Computed values

Cs2PtC2 (P-3m1) was studied in PET-OMat-S (machine-learned potential), where its average volume per atom equals 30.0 Å3/atom. Experimentally, it has a volume of 28.71 Å³/atom (diffraction).
Within LDA, rhombohedral KNbO3 (R3m, #160) is found to have an average volume per atom of 12.4 Å3/atom. When KNbO3 (P4mm) is measured, the volume is 12.98 Å³/atom (diffraction).
Within PBE+D3(BJ), WMo2S2Se4 (Cm) is found to have an average volume per atom of 18.9 Å3/atom.
Within PBEsol, ordered In0.4Ga0.4Al0.2P0.4As0.6 (Cm, #8) is found to have an average volume per atom of 23.7 Å3/atom.
Within PBEsol, B1 HfC is found to have an average volume per atom of 12.2 Å3/atom.
Cl5 Eu4 F3 (P-43m, #215) was studied in SevenNet-l3i5 (machine-learned potential), where its average volume per atom equals 24.2 Å3/atom.
ordered Zr0.5Ti0.5GeSi (C2, #5) was studied in PET-MAD-S 1.6 (machine-learned potential), where its average volume per atom equals 16.3 Å3/atom.
Within PBE, MoPt2 (Immm) is found to have an average volume per atom of 15.4 Å3/atom. When it is measured, the volume is 14.77 Å³/atom (diffraction).
Mo1 N1 Ti1 (Imma, #74) was studied in PBEsol, where its average volume per atom equals 11.8 Å3/atom.
Ge1 Hf1 Ni1 Si1 (P2_1/m, #11) was studied in PBEsol, where its average volume per atom equals 16.2 Å3/atom.
GeIn2Te4 (R-3m) was studied in LDA, where its average volume per atom equals 28.6 Å3/atom.
Br2 P1 Rb1 Ti1 (P-6m2, #187) was studied in PBEsol, where its average volume per atom equals 28.9 Å3/atom.
Within PBEsol, ordered Hf0.5Ti0.5O2 (C2/m, #12) is found to have an average volume per atom of 12.6 Å3/atom.
RuNiGe2 (P21) was studied in PET-OMat-S (machine-learned potential), where its average volume per atom equals 13.8 Å3/atom.
Ge2 N4 Si1 (Imma, #74) was studied in PBEsol, where its average volume per atom equals 9.4 Å3/atom.
Within r2SCAN, o-HfO2 (Pca2_1, #29) is found to have an average volume per atom of 11.0 Å3/atom. When HfO2 (P21/c) is measured, the volume is 11.53 Å³/atom (diffraction).